We ran HISS+SOC on an In<sub>2</sub>Al<sub>3</sub>P<sub>3</sub>As<sub>2</sub>(010) slab in Cm, no. 8 (slab thickness = 4.0 Å) and found that its ionisation energy is 6.3 eV. When an Al<sub>2</sub>Si<sub>2</sub>O<sub>7</sub>(010) slab in P2<sub>1</sub>/c, no. 14 (slab thickness = 9.3 Å) is calculated with PBEsol+D3(BJ), the ionisation energy is 7.8 eV. We ran DFT-LDA on a ScCuSSe(001) slab in C2/m, no. 12 (slab thickness = 11.7 Å) and found that its ionisation energy is 5.1 eV. We ran HLE17 on a sheet of CaI<sub>2</sub> in R-3m, no. 166 (2-layer slab) and found that its ionisation energy is 8.2 eV. When a NbAsO<sub>5</sub>(100) slab in P4/n, no. 85 (slab thickness = 16.5 Å) is calculated with MS0, the ionisation energy is 8.0 eV. When the (101) surface of Tl2MnCl2Br4 in I4/mmm (5.7 Å film) is calculated with HSE06 hybrid DFT, the ionisation energy is 7.3 eV. We ran HSE03 on a sheet of ZrSe<sub>2</sub> in P-6m2, no. 187 (2-layer slab) and found that its ionisation energy is 6.0 eV. When ZrSe2 (P-3m1) is measured, the ionisation energy is 6.12 eV (single crystal, (001) face, photoemission). We ran r2SCAN+D3(BJ) on a sheet of TiCl<sub>2</sub> in Fmm2, no. 42 (1 ML) and found that its ionisation energy is 4.3 eV. We ran DFT (PBEsol) on a sheet of PbSnTe<sub>2</sub> in Amm2, no. 38 (2-layer slab) (remark: doubtful) and found that its ionisation energy is 4.0 eV. We ran HSE06+D3 on a sheet of MgB<sub>2</sub>F<sub>8</sub> in C2/m, no. 12 (2-layer slab) and found that its ionisation energy is 12.4 eV. We ran optB88-vdW on a sheet of Sc<sub>2</sub>Sb<sub>2</sub>STe<sub>5</sub> (remark: doubtful) and found that its ionisation energy is 5.3 eV. When an InAlAs<sub>2</sub>(11-20) slab in P3m1, no. 156 (slab thickness = 4.1 Å) is calculated with HLE16, the ionisation energy is 6.7 eV.